## Ru2Rh3Pt2 (space group C2/m)
PBEsol results
volume: 13.9 Å³/atom

## CsK2Cl3 (space group Immm)
PET-MAD-S 1.6 (machine-learned potential) results
volume: 35.2 Å³/atom

## Na3NbSe4 (space group I-43m)
PBEsol results
volume: 24.9 Å³/atom

## NbPtAu (space group Cmcm)
PET-MAD-S 1.6 (machine-learned potential) results
volume: 16.6 Å³/atom

## MgHg2S3 (space group Cmc2_1)
SevenNet-0 (machine-learned potential) results
volume: 25.8 Å³/atom

## Ti7Sn4 (space group R-3m)
r²SCAN+D3(BJ)-ATM results
volume: 18.7 Å³/atom

## Nb2Au (space group P4/nmm)
PBEsol results
volume: 17.4 Å³/atom

## Ga2Al3As3Sb2 (space group Imm2)
PBEsol results
volume: 25.2 Å³/atom

## VNi (space group Cmmm)
PBEsol results
volume: 11.4 Å³/atom

## NbRh3In2 (space group P4/mmm)
HSE06 results
volume: 16.0 Å³/atom

## ordered OsSi0.75Ge0.25 (space group R3)
PBEsol results
volume: 13.7 Å³/atom

## Y4BSeS2 (space group Cmmm)
r²SCAN+SOC results
volume: 21.6 Å³/atom

## AgGa2AsS2 (space group F222)
PBEsol results
volume: 21.6 Å³/atom

## GeO2 (space group Pnma)
HSE06 results
volume: 12.9 Å³/atom
expt.: GeO2 (P42/mnm): volume 9.23 Å³/atom (diffraction)

## Al3InB4Sb6As2 (space group Cm)
r²SCAN+rVV10 results
volume: 22.6 Å³/atom

## PdNb2Te6 (space group C2/m)
optB88-vdW results
volume: 28.9 Å³/atom

## Zr2Ti2VN5 (space group I4mm)
r2SCAN results
volume: 10.5 Å³/atom

## RbScO2 (space group I-42d)
PBEsol results
volume: 18.7 Å³/atom
expt.: RbScO2 (P63/mmc): volume 14.63 Å³/atom (diffraction)

## Be4Sn4P6BiSb (space group P1)
PET-OMat-S (machine-learned potential) results
volume: 22.3 Å³/atom

## AgAu5Cu10 (space group Immm)
EAM (force field) results
volume: 13.9 Å³/atom

## Ta3W2Mo (space group P3m1)
EAM (force field) results
volume: 16.8 Å³/atom

## CsRb2CdF5 (space group Immm)
r2SCAN results
volume: 21.0 Å³/atom

## SrAuP (space group P6_3/mmc)
r2SCAN results
volume: 23.2 Å³/atom

## Cs2BaCd2Se4 (space group C2/m)
PBEsol results
volume: 34.1 Å³/atom